{"compound": "Ti2NP", "space_group": "R-3m, no. 166", "system": "(11-20) face, slab thickness = 9.5 Å", "method": "GGA-PBE", "surface energy σ [J m⁻²]": 1.6}
{"compound": "Zn2CdMgO4", "space_group": "P3m1, no. 156", "method": "SevenNet-l3i5 (machine-learned potential)", "polycrystalline shear modulus in the Voigt-Reuss-Hill approximation [GPa]": 32.74, "isotropic Young's modulus in the Voigt–Reuss–Hill (VRH) scheme [GPa]": 89.67, "c11 [GPa]": 158.4, "c12 [GPa]": 91.37, "c13 [GPa]": 88.19, "c33 [GPa]": 180.6}
{"compound": "Hf2SrBaO6", "space_group": "P4/mmm, no. 123", "method": "HSE06 hybrid DFT", "calculated energy band gap [eV]": 5.2}
{"compound": "Ta2O5", "space_group": "Cmmm", "system": "(110) surface, 11.0 Å film", "method": "r2SCAN meta-GGA", "electron affinity [eV]": 3.9, "observed": "Ta2O5 (phase not stated): electron affinity = 3.3 eV"}
{"compound": "GaAl3Eu", "space_group": "I4mm, no. 107", "method": "PET-OMat-S (machine-learned potential)", "polycrystalline shear modulus in the Voigt-Reuss-Hill approximation [GPa]": 32.52, "isotropic Young's modulus in the Voigt–Reuss–Hill (VRH) scheme [GPa]": 82.90, "frequency of the highest optical mode at Γ in the computed cell [1/cm]": 352.5, "excess enthalpy over a mechanical mixture of I4/mmm EuGa4 and I4/mmm EuAl4 [meV atom⁻¹]": -33.20}
{"compound": "yellow-phase PbCsI3", "method": "GGA-PBEsol", "volume per atom [Å³/atom]": 44, "observed": "volume = 44.51 Å³/atom (295 K, diffraction)"}
{"compound": "cubic GaN", "system": "substitutional Hg impurity at the Ga site (Hg_Ga), on 1 of 16 sublattice sites", "method": "RPBE", "calculated max. energy gap near EF [eV]": 1.220, "calculated energy gap between occupied and unoccupied states [eV]": 0.000, "observed": "undoped GaN (zincblende, F-43m): band gap = 3.23 eV (298 K)"}
{"compound": "Tl4In4ICl3Br4", "space_group": "I4mm", "method": "DFT-LDA", "volume per atom [Å³/atom]": 28}
{"compound": "Ga4RbCs3S8", "space_group": "C2, no. 5", "method": "r2SCAN meta-GGA", "mean separation ⟨d⟩ between cesium and its 8 closest neighbors [Å]": 3.702, "mean separation ⟨d⟩ between rubidium and its 8 closest neighbors [Å]": 3.667}
{"compound": "TlI", "space_group": "Fm-3m, no. 225", "system": "(001) face, slab thickness = 7.1 Å", "method": "GGA-PBE", "mean NN distance [Å]": 3.326, "slab thickness between the outermost nuclei [Å]": 3.343, "smallest interatomic separation [Å]": 3.326}
{"compound": "delafossite CuInO2", "space_group": "R-3m", "system": "(11-20) surface, 6.6 Å film", "method": "r2SCANh", "calculated minimum direct energy gap [eV]": 1.284}
{"compound": "TaLi2SbO6", "space_group": "R3, no. 146", "method": "GGA-PBE", "calculated max. energy gap near EF [eV]": 3.209, "calculated energy gap between occupied and unoccupied states [eV]": 3.209}
{"compound": "HgZnTe2", "space_group": "R3m, no. 160", "system": "(11-20) face, slab thickness = 11.3 Å", "method": "PBEsol+U", "electron affinity [eV]": 4.3}
{"compound": "Zn2KRbF6", "space_group": "Fm-3m, no. 225", "method": "r2SCAN+D3(BJ)", "excess enthalpy over a mechanical mixture of Pm-3m KZnF3 and Pm-3m RbZnF3 [meV atom⁻¹]": 2.089}
{"compound": "CdZn4Se5", "space_group": "I-4m2", "system": "(100) surface, 6.1 Å film", "method": "GGA-PBEsol", "surface energy σ [J m⁻²]": 0.4}
{"compound": "Bi3SbTe6", "space_group": "Pm, no. 6", "system": "sheet, 1 layer thick", "method": "PBE+D3(BJ)", "remark": "doubtful", "cleavage energy [J m⁻²]": 0.4}
{"compound": "ZrHfGe2S2", "space_group": "P4mm, no. 99", "system": "neutral missing Hf atom (v_Hf), supercell of 24 atoms", "method": "TPSS", "density of states within about 0.4 eV of the Fermi energy [states/eV per atom]": 0.213}
{"compound": "Al8Cu4Lu", "space_group": "Immm, no. 71", "system": "neutral antisite Al on the Cu sublattice (Al_Cu), supercell of 26 atoms", "method": "GGA-PBE", "density of states within about 0.4 eV of the Fermi energy [states/eV per atom]": 0.339}
{"compound": "antifluorite Na2Te", "system": "(110) face, slab thickness = 12.9 Å", "method": "HSE06@PBE", "VBM depth below vacuum [eV]": 5.2}
{"compound": "cubic double perovskite WZnBa2O6", "system": "neutral missing Zn atom (v_Zn), supercell of 40 atoms", "method": "r2SCAN meta-GGA", "maximum local spin moment [μB]": 0.168}
{"compound": "GaAl2N3", "space_group": "P3m1", "method": "B3LYP", "calculated max. energy gap near EF [eV]": 4.780, "calculated energy gap between occupied and unoccupied states [eV]": 4.780, "observed": "GaAl2N3 (alloy, P63mc): band gap = 4.87 eV (film, optical transmittance and reflectance)"}
{"compound": "rock-salt CaSe", "space_group": "Fm-3m", "method": "GGA-PBEsol", "εs": 12, "observed": "static permittivity = 7.8"}
{"compound": "ZrTaC2", "space_group": "R-3m", "system": "(10-10) surface, 4.6 Å film", "method": "GGA-PBE", "density of states within about 0.2 eV of the Fermi energy [states/eV per atom]": 0.628}
{"compound": "Ba4KSb3O", "space_group": "I4/mcm, no. 140", "system": "neutral interstitial Ba (Ba_i), vs. pure elements, 36 atoms/cell", "method": "r2SCAN meta-GGA", "defect formation enthalpy ΔHf [eV]": 1.5}